GGA-PBE run on TeMoO6 in P4/mmm finished: ρ = 4.768 g/cm3, average distance from each atom to its closest neighbor = 1.905 Å, lattice parameter a = 3.819 Å, c-axis length = 7.633 Å, average distance from the Te site to its 6 nearest neighbors = 1.913 Å
GFN1-xTB (tight binding) run on 3C-SiC, ε_biax = -1% in the (111) plane (remark: without LO-TO splitting) finished: maximum zone-center phonon frequency (no LO-TO splitting) = 709 cm-1 [observed: unstrained SiC (3C (zinc blende), F-43m): highest zone-centre phonon = 797.5 cm⁻¹ (292 K, FTIR reflectance)]
GGA-PBE run on MgS2 in R-3m, initialized in the C2/m phase (remark: without LO-TO splitting) finished: maximum zone-center phonon frequency (no LO-TO splitting) = 495 cm-1
GGA-PBEsol run on α-Si3N4 finished: calculated Eg = 4.6 eV [observed: optical gap = 5.6 eV (powder, diffuse reflectance edge)]